Computed values

## orthorhombic manganese phosphide
DFT-LDA results
density of states within about 0.2 eV of the Fermi level: 0.655 states/eV per atom
spin polarisation near the Fermi level: -27.29 %
largest spin moment on one atom: 1.263 μB
lab value: ordered moment 1.29 μB (for Mn, roughly, in the ferromagnetic phase)